Computed values

When Zr$_{2}$Co$_{2}$In in P4/mbm, tetragonal is calculated with r²SCAN, harmonic, the min. optical phonon freq. at Γ (DFT-r2SCAN, neg. if imag.) is 100 1/cm, the ω$_{max}$(Γ) (r2SCAN, no LO-TO splitting) is 261 1/cm, the minimum r2SCAN phonon frequency at cell-doubling zone-boundary points (negative if imaginary) is 66 1/cm, the largest imaginary phonon frequency (r2SCAN, given as negative, 0 if none) is 0 1/cm, the maximum phonon energy ħω_max (r²SCAN) is 263 1/cm and the average phonon frequency (r2SCAN) is 156 1/cm.
When GdB3O6 in C2/c is calculated with an estimate of Ce³⁺'s light (r²SCAN+U ΔSCF and a learned potential's force constants, scaled to measurement), the estimated E$_{em}$ (Ce³⁺, 5d→4f) is 4.28 eV.